Crystal  Space group  Case  lab value  Method  Remark  Result
Na₅InSe₂S₂  P2₁, No. 4  -  -  PBEsol  -  volume 24.5 Å^3/atom
Na₆FeO₄  P6₃mc, No. 186  -  -  PBE+U  -  calculated Eg sampled on the k-grid (possibly larger than the full-zone gap, set to 0 when less than 0.1 eV) 0.11 eV
ScAl₃O₆  Pm, No. 6  -  -  SevenNet-l3i5 (machine-learned potential)  -  lowest Γ-point phonon frequency excluding acoustic modes (imaginary reported as negative) -45.42 cm^-1
Co3PdB2  Fmm2  spins ferromagnetic  -  PBE  -  magnetic moment per atom 0.49 μB per atom
gamma′-WCo₃  -  -  -  PBE  without LO-TO splitting  highest optical phonon frequency at Γ 253 cm^-1
D03 triiron silicide  -  at 5 gigapascals  Fe3Si (DO3 ordered, Fm-3m) at ambient pressure: ordered moment = 1.35 μB (for Fe, polarized neutron diffraction)  r2SCAN  -  DOS near EF (about ±0.2 eV) 0.693 states/eV per atom; average vF 4.217 10⁵ m/s; spin polarization near EF -38.90 %; highest spin magnetic moment among all atomic sites 2.629 μB
Cr3PtN  Pm-3m  +3.6% biaxial strain in the (111) plane  -  rSCAN  -  calculated bandgap 0.00 eV
TiMg  Pm3̄m, No. 221  -  -  r2SCAN  -  elastic modulus C44 81.59 GPa; Poisson's ratio (Hill) 0.280
W₇Co  Im3̄m, No. 229  -  -  PET-OMat-S (machine-learned potential)  -  volume 15.6 Å^3/atom
HfZrVN₃  P3m1, No. 156  -  -  PBE  doubtful  DOS near EF (about ±0.2 eV) 0.522 states/eV per atom
Ca2CuO2Br2  -  sheet, +1.6% biaxial strain in its plane  -  PBE  -  DOS near EF (about ±0.2 eV) 0.132 states/eV per atom
Mg₂Cd₂CaZnSe₆  Cm, No. 8  -  -  MACE-MPA-0+D3(BJ) (machine-learned potential)  -  compression modulus 46 GPa
PbSi₂C₂Sn  P3m1, No. 156  -  -  PET-OMat-S (machine-learned potential)  -  volume 17.1 Å^3/atom
Cu₃In₂AlO₆  C2/m, No. 12  [001] axis strained uniaxially by +3%  -  PBEsol+D3  -  energy difference ΔE with respect to the unstrained lattice 2.117 meV per atom; stress along the uniaxial loading direction (positive for tension) 1.862 GPa
CrMoN₂  P6₃/mmc, No. 194  +1.2% isotropic strain within the (0001) plane  -  PBEsol  -  volume 9.0 Å^3/atom
MnPd3  Pm-3m  -  MnPd3 (I4/mmm): volume = 14.83 Å³/atom (diffraction)  LDA  -  volume 13.8 Å^3/atom
ordered Sn₁.₅Ge₀.₅C  C222₁, No. 20  -  -  MACE-MPA-0 (machine-learned potential)  without LO-TO splitting  highest optical phonon frequency at Γ 484 cm^-1
In₂B₃N₃As₂  Cm, No. 8  at 5 gigapascals  -  PBEsol  -  DOS near EF (about ±0.2 eV) 0.153 states/eV per atom
As₂Te₂Se  R3m, No. 160  -  -  SevenNet-l3i5+D3(BJ) (machine-learned potential)  without LO-TO splitting  highest optical phonon frequency at Γ 213 cm^-1
Ta₂TiC₃  P3̄m1, No. 164  -1.5% isotropic strain within the (112̄0) plane  -  PBE  -  energy difference ΔE with respect to the unstrained lattice 9.985 meV per atom; half-trace of the in-plane stress tensor (compression negative) -9.987 GPa
MnP-type vanadium arsenide  -  +1% isotropic strain within the (010) plane  -  LDA  -  DOS near EF (about ±0.2 eV) 0.637 states/eV per atom
Ag2Mn2Si2O7  Ama2  -  -  PBE+U  -  heat of formation -2.17 eV per atom
ordered Zr₀.₅Ti₀.₅N  P4/mmm, No. 123  -  -  LDA  -  DOS near EF (about ±0.2 eV) 0.399 states/eV per atom; average vF 7.501 10⁵ m/s
Ta₅Ge₃  I4/mcm, No. 140  -  -  PBEsol  -  DOS near EF (about ±0.4 eV) 0.374 states/eV per atom